Calculated properties

HSE06+D3(BJ) run on trigonal TaW3SSe7 (P3m1, No. 156), -0.5% uniaxial strain along [11-20] finished: density of states within about 0.4 eV of the Fermi level = 0.144 states/eV per atom
r²SCAN+rVV10 run on tetragonal ordered TiTa0.5Nb0.5Co6 (P4/mmm, No. 123), +1.6% uniaxial strain along [100] finished: density of states within about 0.4 eV of the Fermi level = 1.014 states/eV per atom
PBEsol+SOC run on tetragonal Pd9NiAg2 (P4/mmm, No. 123), -2% biaxial strain in the (001) plane finished: density of states within about 0.4 eV of the Fermi level = 1.254 states/eV per atom, largest orbital moment on one atom, in size = 0.087 μB
HSE06 run on trigonal ordered ReTiS1.5Te2.5 (P3m1, No. 156) finished: density of states within about 0.4 eV of the Fermi level = 0.406 states/eV per atom
HISS run on orthorhombic Co5CuTi6 (Cmmm, No. 65), on the lattice of Co5CuAl6 finished: density of states within about 0.4 eV of the Fermi level = 0.667 states/eV per atom
WC run on monoclinic ordered Sc3As2Se0.5S0.5 (C2, No. 5) finished: density of states within about 0.4 eV of the Fermi level = 0.342 states/eV per atom
PBEsol run on cubic LuCu6O8 (Fm-3m, No. 225) finished: density of states within about 0.4 eV of the Fermi level = 0.450 states/eV per atom, shear modulus (Hill average) = 39.83 GPa, Young's modulus (Hill average) = 109.5 GPa, elastic constant C11 = 195.3 GPa, elastic constant C12 = 121.8 GPa, elastic constant C44 = 42.04 GPa
GFN1-xTB (tight binding) run on hexagonal TiMo2TaS8 (P-6m2, No. 187), +1.6% uniaxial strain along [1-100] (remark: doubtful: it relaxed to a cell whose proportions differ from the given one's by over 8%) finished: density of states within about 0.4 eV of the Fermi level = 0.466 states/eV per atom, energy relative to the unstrained cell = 1.736 meV/atom, uniaxial stress, positive in tension = 1.920 GPa
HSE06 run on monoclinic Hf2TiPd2Ni2Sb4 (Pm, No. 6), at 16 GPa (remark: doubtful: the run may have ended in a false, metastable or unconverged electronic or spin state) finished: density of states within about 0.4 eV of the Fermi level = 0.233 states/eV per atom
r²SCAN+D3(BJ) run on triclinic C12H8Br2AgN4 (P-1, No. 2), on the lattice of C12H8Br2CuN4 (remark: doubtful: a missing or small moment may come from starting with too little spin, or none) finished: density of states within about 0.4 eV of the Fermi level = 0.104 states/eV per atom
HSE06 run on cubic TiRuPtZn (F-43m, No. 216) finished: density of states within about 0.4 eV of the Fermi level = 0.103 states/eV per atom
HSE06 run on orthorhombic Nb2WReTe8 (Pmm2, No. 25) finished: density of states within about 0.4 eV of the Fermi level = 0.379 states/eV per atom
LDA run on Au7Cu2In2 (C2/m) finished: density of states within about 0.4 eV of the Fermi level = 0.265 states/eV per atom
r²SCAN+D3(BJ) run on orthorhombic W2MoReSe8 (Imm2, No. 44), +3% biaxial strain in the (010) plane, other dimensions held finished: density of states within about 0.4 eV of the Fermi level = 0.256 states/eV per atom, energy relative to the unstrained cell = 19.24 meV/atom, mean in-plane stress, positive in tension = 4.897 GPa
r2SCAN run on cubic ordered MoCoSi0.25Ge0.75 (P-43m, No. 215) finished: density of states within about 0.4 eV of the Fermi level = 0.843 states/eV per atom, spin polarisation near the Fermi level = 69.39 %, largest spin moment on one atom = 1.008 μB
HSE06 run on TiCr2AlC2 (P63/mmc), -2% uniaxial strain along [0001] finished: density of states within about 0.4 eV of the Fermi level = 0.260 states/eV per atom, spin polarisation near the Fermi level = 20.89 %, largest spin moment on one atom = 2.106 μB
PBEsol+SOC run on tetragonal diiron phosphide (Fe2P) (I4/mcm, No. 140) finished: density of states within about 0.4 eV of the Fermi level = 0.743 states/eV per atom, largest spin moment on one atom = 1.460 μB, largest orbital moment on one atom, in size = 0.025 μB [observed: Fe2P (P-62m): ordered moment = 1.7 μB (single crystal, for Fe, 77 K, polarized neutron diffraction at liquid-nitrogen temperature)]
LAK run on γ-germanium telluride, at 4 GPa finished: density of states within about 0.4 eV of the Fermi level = 0.207 states/eV per atom
MS2 run on monoclinic Y3PS2 (C2/m, No. 12), C2/m order finished: density of states within about 0.4 eV of the Fermi level = 0.354 states/eV per atom
vdW-DF-cx run on orthorhombic ZrNbMo2Si2 (Pmn2_1, No. 31) finished: density of states within about 0.4 eV of the Fermi level = 0.611 states/eV per atom
r2SCAN run on rhombohedral Ga8NAs4Sb3 (R3m, No. 160), on the lattice of In8NAs4Sb3 finished: density of states within about 0.4 eV of the Fermi level = 0.147 states/eV per atom
r2SCAN run on YTiNi (Pnma), on the lattice of ScTiNi finished: density of states within about 0.4 eV of the Fermi level = 0.774 states/eV per atom, shear modulus (Hill average) = 31.89 GPa, Young's modulus (Hill average) = 89.18 GPa, Poisson's ratio (Hill average) = 0.398, longitudinal speed of sound in a polycrystal = 5.394 km/s, transverse speed of sound in a polycrystal = 2.220 km/s
PBEsol run on cubic AuSnSb (P2_13, No. 198), +3% biaxial strain in the (001) plane finished: density of states within about 0.4 eV of the Fermi level = 0.431 states/eV per atom, energy relative to the unstrained cell = 17.49 meV/atom, mean in-plane stress, positive in tension = 2.998 GPa
LDA run on tetragonal FeCoAl2 (I4/mmm, No. 139) finished: density of states within about 0.4 eV of the Fermi level = 0.964 states/eV per atom, energy relative to the P4/mmm order with 33% unlike pairs = -2.803 meV/atom
MS-B86bl run on SrPdFeAs2 (F222) finished: density of states within about 0.4 eV of the Fermi level = 0.495 states/eV per atom, largest spin moment on one atom = 2.574 μB
LDA run on trigonal ordered NbWS3.5Se0.5 (P3m1, No. 156), +1.8% shear strain between [1-100] and [0001] finished: density of states within about 0.4 eV of the Fermi level = 0.379 states/eV per atom
r2SCAN run on Fe4CoMn3B4 (Amm2) finished: density of states within about 0.4 eV of the Fermi level = 0.549 states/eV per atom, spin polarisation near the Fermi level = -22.26 %, largest spin moment on one atom = 2.926 μB
r²SCAN+SOC run on cubic Mg4La4Li3CdIn4 (P-43m, No. 215) finished: density of states within about 0.4 eV of the Fermi level = 0.419 states/eV per atom
LDA run on orthorhombic Pt5Zn3 (Pbam, No. 55) finished: density of states within about 0.4 eV of the Fermi level = 0.541 states/eV per atom
PBEsol run on orthorhombic ordered Hf0.5Ti0.5Tl2Al3 (Fmm2, No. 42) finished: density of states within about 0.4 eV of the Fermi level = 0.502 states/eV per atom
r2SCAN run on hexagonal Hf3InN2 (P6_3/mmc, No. 194), at 16 GPa finished: density of states within about 0.4 eV of the Fermi level = 0.379 states/eV per atom
PBEsol run on orthorhombic Fe14CoCd (Cmmm, No. 65), +2.4% biaxial strain in the (001) plane, other dimensions held finished: density of states within about 0.4 eV of the Fermi level = 0.926 states/eV per atom, spin polarisation near the Fermi level = -3.95 %, largest spin moment on one atom = 2.471 μB, mean in-plane stress, positive in tension = 8.506 GPa